Computed values

crystal	space group	theory	result	observed
L12 La3In	Pm-3m, no. 221	DFT (PBE)	mean atomic volume 33 Å³ per atom	volume 32.88 Å³/atom (diffraction)
UCoSb2	P4/nmm	the free ion's multiplets	effective magnetic moment of the free f ion at room temperature 3.8 Bohr magnetons	-